Task: estimate the r2SCAN result for CuGe2PdSc [I-4m2].
Answer: density 7.288 g/cm³, mean distance to the nearest neighbour 2.533 Å, lattice constant a 3.936 Å, lattice constant c 10.60 Å and mean distance from the Sc site to its 16 nearest neighbours 3.162 Å

Q: What does PET-OMat-S (machine-learned potential) give for CuIrNbW [Pmm2]?
A: The volume is 15.2 Å³/atom.

Task: estimate the B3PW91 result for CaO6SnY2 [R3].
Answer: calculated smallest direct gap 5.799 eV

Q: What does mBEEF give for Y2N [R-3m]?
A: The density of states within about 0.2 eV of the Fermi level is 0.629 states/eV per atom and the mean Fermi velocity is 3.563 10⁵ m/s.

Q: What does PBEsol give for Ag2CuPt [P4mm]?
A: The resistivity at 300 K is 3.4 μΩ cm.

Q: What does r2SCAN+D3(BJ) give for AgAlCCl4O [P-1] (remark: doubtful)?
A: The electron effective mass is 5.02 m_e.

Q: What does r2SCAN give for Ge2Hg2P3Sb [C2]?
A: The density is 6.455 g/cm³, the mean distance to the nearest neighbour is 2.433 Å, the lattice constant a is 12.61 Å, the lattice constant b is 5.865 Å, the lattice constant c is 5.933 Å and the β of the conventional cell is 116.8 °.

Task: estimate the AM05 result for Co4PdPt [F-43m].
Answer: density of states within about 0.4 eV of the Fermi level 1.352 states/eV per atom, spin polarisation near the Fermi level -78.90 % and largest spin moment on one atom 1.782 μB

Q: What does SOGGA give for BeS2SeZn2 [I-4m2] (remark: without LO-TO splitting)?
A: The highest zone-center phonon is 547 cm-1.

Task: estimate the r2SCAN result for Cd2Cs2SSe2 [C2/m] (on the lattice of Rb2Cd2SSe2).
Answer: mean distance to the nearest neighbour 2.766 Å and mean distance from the Cs site to its 2 nearest neighbours 3.312 Å

Q: What does PET-OMat-S (machine-learned potential) give for Ta3Nb2 [I4/mmm]?
A: The shear modulus (Hill average) is 20.79 GPa, the Young's modulus (Hill average) is 60.03 GPa, the elastic constant C11 is 226.9 GPa, the elastic constant C12 is 155.3 GPa, the elastic constant C13 is 155.0 GPa and the elastic constant C33 is 227.1 GPa.

Q: What does HSE06 give for H2I4LiRb [I222]?
A: The formation energy is -0.80 eV/atom.

Q: What does PET-OMAD-S (machine-learned potential) give for Ta2RuAl3 [R-3m]?
A: The shear modulus (Hill average) is 94.23 GPa, the Young's modulus (Hill average) is 240.0 GPa, the elastic constant C11 is 289.0 GPa, the elastic constant C12 is 116.3 GPa, the elastic constant C13 is 119.7 GPa and the elastic constant C33 is 300.8 GPa.

Q: What does PBEsol give for K3RbAu2Sb2 [Pm]?
A: The mean distance from the Au site to its 2 nearest neighbours is 2.648 Å.

Task: estimate the HSE06 result for AuSn [Cmcm].
Answer: density of states within about 0.2 eV of the Fermi level 0.400 states/eV per atom and mean Fermi velocity 11.50 10⁵ m/s

Q: What does r2SCAN give for Ti2VAu [P4/mmm]?
A: The resistivity times mean free path, ρλ (along c) is 11.78 10⁻¹⁶ Ω m².

Q: What does PBEsol give for GeO2 [Ima2] (-1% uniaxial strain along [100])?
A: The energy relative to the unstrained cell is 0.272 meV/atom and the uniaxial stress, positive in tension is -0.434 GPa.

Task: estimate the WC result for HfZrMoRh [P4mm].
Answer: calculated band gap 0.00 eV

Task: estimate the r2SCAN+rVV10 result for S8SnTa2Ti [P-1].
Answer: density of states within about 0.4 eV of the Fermi level 0.409 states/eV per atom

Task: estimate the r2SCAN+rVV10 result for SnTaS3Se [P3m1].
Answer: density 5.958 g/cm³, mean distance to the nearest neighbour 2.543 Å, lattice constant a 3.562 Å, lattice constant c 12.04 Å and mean distance from the Sn site to its 6 nearest neighbours 2.595 Å

Experiment gives FeGe (P213) a volume of 12.89 Å³/atom (diffraction).
Q: What does HSE06 give for B35 FeGe?
A: The volume is 15.6 Å³/atom.

Task: estimate the MACE-MPA-0 (machine-learned potential) result for W5Ta4 [C2/m] (remark: without LO-TO splitting).
Answer: highest zone-center phonon 186 cm-1

Q: What does mBJ give for Au2Cs2KP2Rb [Pm] (at 4 GPa)?
A: The calculated smallest direct gap is 1.416 eV.

Q: What does MACE-MPA-0 (machine-learned potential) give for CuGaSiO4 [Imma]?
A: The volume is 10.3 Å³/atom.

Task: estimate the PBEsol result for AgSe3Ta [Cmcm].
Answer: formation energy -0.54 eV/atom

Q: What does BEEF-vdW give for At6F3La2Y [Cm]?
A: The hole mass (harmonic mean over directions) is 0.575 m_e and the energy of mixing from LaFAt2 and YFAt2 in the R3m structure is 3.946 meV/atom.

Task: estimate the r2SCAN result for O4SrW [Cmc2_1].
Answer: calculated band gap 2.47 eV

Q: What does HSE06 give for Al2ZnGeO6 [R3]?
A: The density is 5.265 g/cm³, the mean distance to the nearest neighbour is 1.872 Å, the lattice constant a is 4.876 Å, the lattice constant c is 13.23 Å and the mean distance from the Al site to its 6 nearest neighbours is 1.922 Å.

Task: estimate the r2SCAN result for CaNPdSi [P4/nmm].
Answer: density 4.971 g/cm³, mean distance to the nearest neighbour 2.027 Å, lattice constant a 3.813 Å, lattice constant c 8.667 Å and mean distance from the Pd site to its 4 nearest neighbours 2.427 Å

Q: What does r2SCAN+rVV10 give for InNi2Sb [P-6m2]?
A: The formation energy is -0.22 eV/atom.

Q: What does PBEsol give for N5Nb4Ta [Amm2]?
A: The calculated band gap is 0.00 eV.

Q: What does PBEsol give for InSSeY [R3m]?
A: The electron effective mass is 0.54 m_e.